VPd2 (Immm, orthorhombic) by PET-MAD-S 1.6 (machine-learned potential) => V/N 14.1 Å³/atom; vs experiment: volume = 14.18 Å³/atom (diffraction)
Rb2SnCl2Br4 (C2/m, monoclinic) by PET-MAD-S 1.6+D3(BJ) (machine-learned potential) => V/N 31.5 Å³/atom